Simulation summary

compound	symmetry	system	theory	remark	result	observed
V	Im-3m	-	PBE	-	lattice constant a 2.997 Å; density 6.284 g/cm³; mean distance to the nearest neighbour 2.596 Å; shortest distance between two atoms 2.596 Å	a = 3.03 Å (bcc), density = 6.1 g/cm³ (bcc)
SrPd2Ge2	I4/mmm	(100) surface, 8.7 Å film	WC	-	work function 3.5 eV	-
Sc2AlInN4(0 1 0) surface	Cm, monoclinic	4.7 Å film	PBEsol	-	surface energy 2.4 J/m²	-
SnPbSi3Ge5	P1, triclinic	-	PBEsol	-	formation energy 0.1 eV per atom	-
C49 ZrSi2	-	-	PBEsol	-	volume 16 Å³ per atom	volume = 16.79 Å³/atom (diffraction)
SrH2	-	(001) film, about 14 Å thick	PBE+D3(BJ)	-	electron affinity 1.2 eV	-
Hf2ZrPtS8	P-1	-	LDA	doubtful: the gap is so narrow that the bands may be inverted	hole mass (harmonic mean over directions) 0.510 m_e	-
La2YNbO7	Ama2	-	PBEsol	-	hole mass (harmonic mean over directions) 1.727 m_e	-
VRuO4(0 1 0) surface	P21/c, monoclinic	7.1 Å film	SevenNet-0 (machine-learned potential)	-	surface energy 1.0 J/m²	-
Ga3P2As	I-4m2	(100) surface, 3.9 Å film	LDA	-	electron affinity 3.8 eV	-
K	Im-3m	(001) surface, 10.4 Å film	r2SCAN+rVV10	doubtful: the k-mesh, or the interpolation on it, may be too coarse	density of states within about 0.2 eV of the Fermi level 1.029 states/eV per atom	-
TaNbC2	Pmma	neutral Nb-on-Ta antisite, 32-atom cell, from the pure elements	r2SCAN	doubtful: it includes the strain energy of another functional's geometry	formation energy 0.1 eV	-